Computed values

Formula, Symmetry, System, Functional, Remark, Result, observed
fcc iridium, Fm3̄m, -0.75% biaxial strain in the (111) plane, GFN1-xTB (tight binding), -, "energy relative to the unstrained cell 1.742 meV/atom; mean in-plane stress, positive in tension -3.021 GPa", -
TiGeSi2O8, P3m1, -, GW (G0W0 from PBE), -, calculated smallest direct gap 7.104 eV, -
HfTiSe2Te2, -, sheet, PBEsol, doubtful, work function 4.92 eV, -
HfZrO4, P21, -1.6% biaxial strain in the (100) plane, PET-OMAD-S (machine-learned potential), -, volume 11.2 Å³/atom, -
BaSrTi2O6, Fm-3m, "+2.4% biaxial strain in the (110) plane, other dimensions held", CHGNet 0.3.0 (machine-learned potential), -, "energy relative to the unstrained cell 15.97 meV/atom; mean in-plane stress, positive in tension 8.092 GPa", -
ordered MnSe₀.₅Te₀.₅, P6̄m2, -, SevenNet-l3i5 (machine-learned potential), -, formation energy -0.24 eV/atom, -
Ga2In3P5, Imm2, -, MACE-MPA-0 (machine-learned potential), -, shear modulus (Hill average) 33.99 GPa; Young's modulus (Hill average) 88.27 GPa; Poisson's ratio (Hill average) 0.298; Vickers hardness (empirical estimate) 5.133 GPa; longitudinal speed of sound in a polycrystal 5.209 km/s; transverse speed of sound in a polycrystal 2.793 km/s, -
As2 Ba1 Cu1 Ru1, I4̄m2, +1% uniaxial strain along [001], PBE, -, volume 21.7 Å³/atom, -
disilicon dinitride oxide, Imm2, -, r2SCAN, doubtful, hole mass (harmonic mean over directions) 2.224 m_e, -
C2 Co7 Cr6 Y3, P6/mmm, -, PBE, -, lattice constant a 5.024 Å; lattice constant c 10.78 Å, -
Nb2 O6 Pb1 Sr1, P4/mmm, -, HSE03, -, calculated band gap 0.00 eV, -
CuGaW2O8, P2, -, PET-OMat-S (machine-learned potential), -, lowest optical phonon at the zone centre (negative if imaginary) 108.4 cm⁻¹, -
RuCoVSi6, P3m1, -, PBE, -, density 4.870 g/cm³; mean distance to the nearest neighbour 2.372 Å; lattice constant a 3.681 Å; lattice constant c 11.03 Å; mean distance from the V site to its 8 nearest neighbours 2.572 Å, -
Al1 Ga1 In1 N3, P3m1, -2.25% biaxial strain in the (0001) plane, MACE-MPA-0 (machine-learned potential), -, volume 12.1 Å³/atom, -
ordered Hg₀.₅Zn₀.₅Se, P3m1, P3m1 order with 38% unlike pairs, Stillinger-Weber (force field), -, bulk modulus 59 GPa, -
Al1 La1 Li2, Fm3̄m, -, RPBE+D3, -, formation energy -0.28 eV/atom, -
Ti3GeO8, Cmmm, +1.2% biaxial strain in the (010) plane, PBE, -, lattice constant a 6.586 Å; lattice constant b 6.493 Å; lattice constant c 5.987 Å; density 4.465 g/cm³; mean distance to the nearest neighbour 1.952 Å; shortest distance from Ge to its first shell of neighbours 1.919 Å, -
K1 La1 Mn2 O6, P4/mmm, spins alternating (001) planes, PBE, -, net magnetic moment 0.00 μB/atom, -
germanium(II) selenide, -, atomically thin sheet, PBEsol, without LO-TO splitting, highest zone-center phonon frequency 239 cm-1, -
cuprite (dicopper oxide), -, +2.25% shear strain between [001] and [110], PBE, -, calculated band gap 0.45 eV, "unstrained Cu2O (cuprite, Pn-3m): band gap = 2.17 eV (single crystal, 1.2 K, optical absorption)"
2H-carborundum, -, started as wurtzite, GFN1-xTB (tight binding), -, bulk modulus 203 GPa, "SiC (β (cubic), F-43m): bulk modulus = 224 GPa"
Cr1 Hf2 N3, P3̄m1, +4.5% biaxial strain in the (0001) plane, PBE, -, net magnetic moment 0.26 μB/atom, -
Pd1 Pt3, Cmmm, +1% uniaxial strain along [100], LDA, -, density of states within about 0.2 eV of the Fermi level 1.796 states/eV per atom, -
B2 Mn1 O6 Zr1, R3̄, -, PBE, -, net magnetic moment 0.50 μB/atom, -